Computed values

Q: What does DFT (PBE) give for hexagonal Ti4ZnPbC2 in No. 187 (remark: doubtful: the average over energy may be far from the value at the Fermi level itself, and can even change the other way)?
A: The density of states within about 0.2 eV of the Fermi energy is 0.489 states/eV per atom.

Task: estimate the DFT (PBEsol) result for rhombohedral MgZrBi2 in No. 166 (-0.5% [0001] uniaxial strain).
Answer: density of states within about 0.2 eV of the Fermi energy 0.420 states/eV per atom, average Fermi velocity 4.959 10⁵ m/s, strain energy Es 0.055 meV/atom and applied uniaxial stress (σ > 0 for tension) -0.232 GPa

Task: estimate the DFT-LDA result for Ti2VMoN2 in Imm2 (+1% uniaxial strain along [010]).
Answer: density of states within about 0.2 eV of the Fermi energy 0.699 states/eV per atom, strain energy Es 1.199 meV/atom and applied uniaxial stress (σ > 0 for tension) 3.909 GPa

Task: estimate the DFT (PBE) result for hexagonal AuInO2 in No. 194 (remark: doubtful).
Answer: density of states within about 0.2 eV of the Fermi energy 0.076 states/eV per atom

Experiment gives Co0.5Pd0.5 (alloy, Fm-3m) an ordered moment of 1.97 μB (for Co, magnetic diffuse neutron scattering).
Task: estimate the r2SCAN meta-GGA result for CoPd in R-3m.
Answer: density of states within about 0.2 eV of the Fermi energy 1.064 states/eV per atom, average Fermi velocity 3.693 10⁵ m/s, spin polarization ratio near the Fermi energy -75.13 % and highest spin moment of any atom 2.157 Bohr magnetons

Task: estimate the DFT (PBEsol) result for trigonal CdSiAs2 (cadmium silicon diarsenide) in No. 156.
Answer: density of states within about 0.2 eV of the Fermi energy 0.370 states/eV per atom and average Fermi velocity 3.969 10⁵ m/s

Q: What does rev-vdW-DF2 give for hexagonal CuO (copper monoxide) in No. 186?
A: The density of states within about 0.2 eV of the Fermi energy is 1.159 states/eV per atom, the average Fermi velocity is 2.224 10⁵ m/s and the relative total energy (P4/nmm phase taken as zero) is -19.82 meV/atom.

Q: What does DFT (PBEsol) give for hexagonal Li4CuAsF3 in No. 191?
A: The density of states within about 0.2 eV of the Fermi energy is 0.442 states/eV per atom.

Q: What does DFT (PBEsol) give for orthorhombic CrMnBi2 in No. 58?
A: The density of states within about 0.2 eV of the Fermi energy is 0.622 states/eV per atom, the spin polarization ratio near the Fermi energy is 21.52 % and the highest spin moment of any atom is 3.327 Bohr magnetons.

In the lab, Ni (Fm-3m) shows an ordered moment of 0.62 μB (for Ni, neutron scattering).
Task: estimate the DFT (PBE) result for body-centered cubic nickel.
Answer: density of states within about 0.2 eV of the Fermi energy 1.637 states/eV per atom, average Fermi velocity 2.694 10⁵ m/s, spin polarization ratio near the Fermi energy -68.69 % and highest spin moment of any atom 0.613 Bohr magnetons

Q: What does WC give for zinc-blende gallium bismide?
A: The density of states within about 0.2 eV of the Fermi energy is 0.131 states/eV per atom.

Task: estimate the DFT (PBE) result for monoclinic W2Mo5 in No. 12 (external pressure of 7.5 GPa).
Answer: density of states within about 0.2 eV of the Fermi energy 0.564 states/eV per atom

Task: estimate the rVV10 result for PbWS2Se2 in Cm (remark: doubtful).
Answer: density of states within about 0.2 eV of the Fermi energy 0.271 states/eV per atom

Q: What does WC give for monoclinic ordered Ta0.4Nb0.6As in No. 12 (external pressure of 9 GPa)?
A: The density of states within about 0.2 eV of the Fermi energy is 0.573 states/eV per atom.

Q: What does DFT (PBEsol) give for trigonal TaNbC in No. 156?
A: The density of states within about 0.2 eV of the Fermi energy is 0.305 states/eV per atom and the average Fermi velocity is 3.454 10⁵ m/s.

Q: What does DFT (PBE) give for tetragonal Nb2Zr2N3 in No. 139 (+1.2% [110] uniaxial strain)?
A: The density of states within about 0.2 eV of the Fermi energy is 0.477 states/eV per atom, the strain energy Es is 1.725 meV/atom and the applied uniaxial stress (σ > 0 for tension) is 3.571 GPa.